YMn4Cu3O12 (Im-3): theory against experiment

### Lattice constant a
| source | value | notes |
|---|---|---|
| PBE+U | 7.417 Å | calculated |
| measured | 7.253 Å | cubic perovskite-like, X-ray powder diffraction |
| measured | 7.252 Å | CaCu3Mn4O12 type |
| measured | 7.275 Å | diffraction |

### Net moment
| source | value | notes |
|---|---|---|
| PBE+U | 0.797 μB/atom | calculated |
| r2SCAN meta-GGA | 0.8 μB/atom | calculated |
| measured | 0.47 μB | saturation moment per atom |

### Volume
| source | value | notes |
|---|---|---|
| PBE+U | 10.2 Å³/atom | calculated |
| measured | 9.63 Å³/atom | diffraction |